rhombohedral cobalt zinc silicide Co4ZnSi3 [No. 146], -1.6% (0001) biaxial strain by DFT (r2SCAN) => net spin moment 0.27 μ_B/atom
triclinic lanthanum platinum oxide LaPtO4 [No. 2] by DFT (PBEsol) => density 7.822 g cm⁻³, mean nearest-neighbor separation 1.847 Å, a-axis length 3.986 Å, lattice constant b 4.100 Å, c-axis lattice parameter 5.923 Å, avg. NN distance at the Pt site (4 neighbors) 1.941 Å
triclinic C14H14N4O6 [No. 2], at p = 1 GPa by HSE06+D3 => a-axis length 3.612 Å, lattice constant b 7.376 Å, c-axis lattice parameter 12.26 Å, density 1.718 g cm⁻³, mean nearest-neighbor separation 1.133 Å, smallest first-neighbour distance of nitrogen 1.017 Å; vs experimental value: C14H14N4O6 (P-1): a = 3.671, b = 7.603, c = 12.478 Å (single crystal, 100 K, single-crystal X-ray diffraction, on the paper's own axes)
hexagonal K2Cs4SbP [No. 187] by PET-MAD-S 1.6 (machine-learned potential) => formation energy from the elements -0.43 eV atom⁻¹
rhombohedral ordered RuSi0.75Ge0.25 [No. 146], +2.4% uniaxial strain parallel to [1-100] by MACE-MPA-0 (machine-learned potential) => cell volume per atom 13.7 A^3/atom
MnRu4Pb3 [I4/mmm] by optB88-vdW => net spin moment 0.00 μ_B/atom
tetragonal potassium indium fluoride K3InF6 [No. 87] by PBEsol+D3(BJ) => calculated smallest direct gap 5.739 eV
tetragonal lithium beryllium tin selenide Li2BeSnSe4 [No. 82], at p = 1 GPa by hybrid DFT (HSE06) => a-axis length 5.789 Å, c-axis lattice parameter 10.68 Å, density 4.245 g cm⁻³, mean nearest-neighbor separation 2.339 Å, smallest first-neighbour distance of tin 2.531 Å, maximum distance from Sn to its first-shell neighbors 2.531 Å
La2TaNbN4O2 [Pm] by DFT-LDA (remark: doubtful) => directionally averaged hole effective mass (harmonic mean) 1.506 m_e
orthorhombic vanadium cadmium oxide V4CdO10 [No. 38] by DFT (PBEsol) => formation energy from the elements -2.17 eV atom⁻¹
orthorhombic Rh2La2SiGeN2 [No. 74], at p = 2.5 GPa by DFT (r2SCAN) => a-axis length 5.628 Å, lattice constant b 5.641 Å, c-axis lattice parameter 16.73 Å, density 7.657 g cm⁻³, mean nearest-neighbor separation 2.095 Å, smallest first-neighbour distance of silicon 1.761 Å
triclinic Ga2HgTe2Se2 [No. 1] by MVS => directionally averaged hole effective mass (harmonic mean) 0.392 m_e
orthorhombic TaRuCuPt intermetallic [No. 47] by DFT (PBEsol) => cell volume per atom 14.2 A^3/atom
Fe6GaGe [P-6m2] by EV93 => net spin moment 1.70 μ_B/atom
RuAuCu4 [Pmmm] by DFT-LDA => density of states N(E) averaged over approximately EF ± 0.2 eV 0.638 states/eV per atom
rhombohedral Ga4Te2SeS [No. 160] by r2SCAN+D3(BJ) => conduction-band effective mass 0.18 m_e
hexagonal ordered Ta0.5Nb0.5C [No. 187], at p = 10 GPa by SCAN => cell volume per atom 10.7 A^3/atom
CuSiS2Se [C2/m], +3.6% biaxial strain in the (001) plane, other dimensions held by EV93 => density of states N(E) averaged over approximately EF ± 0.2 eV 0.697 states/eV per atom
rhombohedral ordered Sn0.4Si0.2Ge0.4 [No. 160], +2.4% (0001) biaxial strain by DFT (PBEsol) => density of states N(E) averaged over approximately EF ± 0.2 eV 0.095 states/eV per atom, total energy per atom referenced to zero strain 9.985 meV/atom, mean biaxial stress (tension positive) 2.498 GPa
trigonal Zn5CdSe4Te2 [No. 157], +0.8% (0001) biaxial strain by DFT (PBEsol) => cell volume per atom 25.4 A^3/atom
rhombohedral Mg2Pb5Se2Te5 [No. 160] by GFN1-xTB (tight binding) => cell volume per atom 26.4 A^3/atom
rhombohedral CrMn2GeS6 [No. 146], +4.5% uniaxial strain parallel to [0001] by PBEsol+DMFT => largest local d moment surviving at long times in the paramagnet 2.896 μ_B, largest instantaneous d-shell magnetic moment 3.185 μ_B
tetragonal MgVCo4Ga2 intermetallic [No. 123] by DFT (PBEsol) => cell volume per atom 11.8 A^3/atom
monoclinic Cu4ZnAl intermetallic [No. 12] by DFT (r2SCAN) (remark: doubtful: it relaxed to a cell whose proportions differ from the given one's by over 8%) => Debye temperature from elastic constants 338.3 K